Computed values

Sb6S3Se2Te4 [Cm], sheet, 1 layer
functional: PBEsol+D3(BJ)
calculated smallest direct gap: 0.809 eV

(1 1 0)-oriented tetragonal ordered In0.5Al0.5Bi surface [I-42d], 7.0 Å thick
functional: sX-LDA
calculated smallest direct gap: 0.498 eV

tetragonal potassium orthovanadate (K3VO4) [I-42m]
functional: BLYP
calculated smallest direct gap: 3.774 eV

(1 0 0)-oriented tetragonal AuAsO4 surface [I-4], 9.0 Å thick
functional: HSEsol+SOC
calculated smallest direct gap: 3.338 eV

Fr4OCl2 [I4/mmm], (100) surface, 8.7 Å film
functional: HISS
calculated smallest direct gap: 1.505 eV

LiZnCl3 [Cmc21]
functional: HSE03
calculated smallest direct gap: 5.643 eV

HC2N3 [Cmc21]
functional: GGA-PBEsol
calculated smallest direct gap: 4.709 eV

CoPS [P21/c], (010) surface, 10.7 Å film
functional: r²SCAN
calculated smallest direct gap: 0.409 eV

(11-20)-oriented trigonal CsGaBiH surface [P3m1], 6.8 Å thick
functional: HISS
calculated smallest direct gap: 1.822 eV

orthorhombic strontium zinc oxide (SrZnO2) [Pna21], (0 1 0)-oriented surface, 10.8 Å thick
functional: HISS
calculated smallest direct gap: 4.197 eV
lab value: SrZnO2 (Pnma): band gap 3.95 eV (nanostructure, optical absorption edge)

tetragonal ordered PbSe0.5Te0.5 [P4/nmm]
functional: LDA
calculated smallest direct gap: 0.406 eV
lab value: PbSe0.5Te0.5 (alloy, Fm-3m): band gap 0.3 eV (300 K, optical gap)

orthorhombic ordered GaP0.6As0.4 [Imm2]
functional: HSE
calculated smallest direct gap: 2.012 eV
lab value: GaP0.6As0.4 (alloy, F-43m): smallest direct gap 2.16 eV (polycrystal, 1e+17 carriers per cm³, 300 K, electroreflectance)

Sn4GeTe5 [I4], (110) surface, 13.9 Å film
functional: HSEsol
remark: doubtful: the k-mesh, or the interpolation on it, may be too coarse
calculated smallest direct gap: 1.223 eV

CdZn4S2Se3 [Imm2], (100) surface, 3.9 Å film
functional: HSE
calculated smallest direct gap: 3.326 eV

(0 1 0)-oriented orthorhombic ordered Sn0.25Si0.25Ge0.5 surface [Pmc21], 7.1 Å slab, dangling bonds saturated with H
functional: HISS
calculated smallest direct gap: 1.493 eV

rhombohedral AlPSe3 [R3], 2D sheet, 4-layer stack
functional: LDA
remark: doubtful: the gap is so narrow that the bands may be crossed or inverted
calculated smallest direct gap: 0.591 eV